Calculated properties

InGa₂As₂Sb [P3m1, #156] by PBEsol+D3(BJ) -> formation energy per atom -0.09 eV per atom
Cu2ZnZrS4 [I-42m], -0.75% uniaxial strain along [001] by WC -> calculated lowest direct band-gap energy E_dir 1.120 eV
HfZr₃O₈ [P-42m, #111], +2% biaxial strain in (001), no Poisson relaxation by HSE06@PBE -> calculated bandgap 5.83 eV
Mg₄SeTe₃ [P3m1, #156] by GGA-PBE (remark: without LO-TO splitting) -> highest phonon wavenumber at q = 0 (without LO–TO splitting) 294 cm^-1
wurtzite ZnO [P6₃mc, #186], P = 8 GPa by rigid-ion Morse (force field) -> mean atomic volume 11.1 A^3/atom [measured: ZnO (P63mc) at ambient pressure: volume = 11.90 Å³/atom (293 K, diffraction)]
LaOs3Si2 [P6/mmm], +2% uniaxial strain along [11-20], other dimensions held by GGA-PBEsol (remark: doubtful) -> DOS near E_F (about ±0.2 eV) 0.913 states/eV per atom, energy relative to the unstrained structure 5.894 meV per atom
Mg₂Cd₃Zn₃O₈ [P3m1, #156] by GGA-PBEsol -> lattice parameter a 3.354 Å, lattice constant c 22.04 Å, ρ 5.489 g/cm³, mean nearest-neighbour distance 2.004 Å, smallest first-neighbour distance of cadmium 2.152 Å, longest Cd bond length in the first coordination shell 2.208 Å
Ba₂ZrNbO₆ [P4/mmm, #123], P4mm starting geometry by GGA-PBE -> DOS near E_F (about ±0.2 eV) 0.234 states/eV per atom, relative total energy (P4/mmm phase taken as zero) 0.00 meV per atom